First-principles data

GGA-PBEsol run on ordered In0.25Ga0.75N (010) [Cm, monoclinic], slab thickness = 6.5 Å finished: ionization energy = 5.69 eV
HSE06@PBE run on bismuth phosphate (BiPO4) [Cmcm, orthorhombic], (100) surface plane, slab thickness = 10.5 Å finished: ionization energy = 8.43 eV
GGA-PBEsol run on CdZnSe2 [P3m1], (11-20) surface, 4.1 Å film finished: ionization energy = 5.99 eV
r²SCAN run on AlGaInAs3 (11-20) [P3m1, trigonal], slab thickness = 4.2 Å finished: ionization energy = 5.61 eV
r²SCAN+rVV10 run on Sn2TiS4Se2 [Cm, monoclinic], sheet, thickness of 2 layers (remark: doubtful) finished: ionization energy = 6.39 eV
PBE0@PBE run on ordered Ga0.25Al0.75N (11-20) [P3m1, trigonal], slab thickness = 7.8 Å finished: ionization energy = 6.93 eV
r²SCAN run on alpha-cristobalite germania (100), slab thickness = 9.9 Å finished: ionization energy = 8.71 eV
PW91 run on Si2CGe [P3m1], (11-20) surface, 6.9 Å film finished: ionization energy = 4.45 eV
HSE06@PBE run on PbHgTe2 [P3m1], sheet, 1 layer (remark: doubtful) finished: ionization energy = 5.57 eV
GGA-PBEsol run on gallium arsenide (GaAs), (110) film, approximately 8 Å thick, with Sb on the outermost As sites finished: ionization energy = 4.41 eV
SCAN run on Mg2PBr (11-20) [R3m, rhombohedral], slab thickness = 4.2 Å finished: ionization energy = 5.52 eV
GGA-PBE run on FeAsCl (010) [Pmn21, orthorhombic], slab thickness = 11.4 Å (remark: doubtful) finished: ionization energy = 4.82 eV
rev-vdW-DF2 run on GeSb2Se2Te2 [R3m, rhombohedral], sheet, 1 ML (remark: doubtful) finished: ionization energy = 4.57 eV
GGA-PBE run on hexagonal tungsten(VI) oxide (11-20) [P6/mmm, hexagonal], slab thickness = 8.6 Å finished: ionization energy = 6.81 eV
PBE0@PBE run on Al2Si2O7 (001) [C2/c, monoclinic], slab thickness = 8.8 Å finished: ionization energy = 8.39 eV
r²SCAN run on Ga3PAs2 [Imm2], (010) surface, 5.9 Å film finished: ionization energy = 5.47 eV
r²SCAN+rVV10 run on Sc2CS (11-20) [P3m1, trigonal], slab thickness = 5.6 Å finished: ionization energy = 3.61 eV
GGA-PBEsol run on ordered Zr0.5Ti0.5O2 (100) [I-4m2, tetragonal], slab thickness = 3.9 Å finished: ionization energy = 7.21 eV
PBEsol+D3(BJ) run on ordered AlP0.5As0.5 (11-20) [R3m, rhombohedral], slab thickness = 13.8 Å finished: ionization energy = 5.40 eV
HSE06@PBE run on zinc blende tin carbide (110), H-capped slab of thickness 7.1 Å finished: ionization energy = 5.03 eV
GGA-PBEsol run on KNaSe [F-43m], (110) surface, 5.2 Å film finished: ionization energy = 3.70 eV
GGA-PBE run on KSb (010) [P21/c, monoclinic], slab thickness = 10.6 Å finished: ionization energy = 3.14 eV
GGA-PBE run on Li2ZrN2 [P-3m1], (10-11) surface, 7.5 Å film finished: ionization energy = 3.44 eV
PBE+D3(BJ) run on Sb2Se2Te [R3m, rhombohedral], sheet, 1 ML (remark: doubtful) finished: ionization energy = 4.91 eV
optB86b-vdW run on tetragonal tin monoxide, sheet, thickness of 2 layers finished: ionization energy = 4.70 eV; vs measured: SnO (P4/nmm): ionisation energy 4.65 eV (film, p-type, measured in air, photoelectron spectroscopy in air)
r²SCAN+D3(BJ) run on indium monotelluride (InTe) [P-6m2, hexagonal], sheet, thickness of 3 layers finished: ionization energy = 5.12 eV
r²SCAN run on Bi6Sb2Se11S, sheet finished: ionization energy = 5.93 eV
GGA-PBEsol run on HfZrO4 [I-4m2], (100) surface, 6.0 Å film finished: ionization energy = 6.50 eV
DFT-LDA run on cubic magnesium stannide (110), slab thickness = 9.5 Å finished: ionization energy = 3.92 eV
HSE06@PBE run on ordered Ga0.5Al0.5P (010) [Pmc21, orthorhombic], slab thickness = 6.7 Å finished: ionization energy = 6.05 eV
HSE06@PBE run on ZrO2 [Pca21], (100) surface, 13.3 Å film finished: ionization energy = 8.44 eV
r²SCAN+D3(BJ) run on rhombohedral BiI3 [R-3], sheet, 3 layers finished: ionization energy = 6.62 eV; vs measured: BiI3 (R-3): ionisation energy 6 eV (film, ultraviolet photoelectron spectroscopy)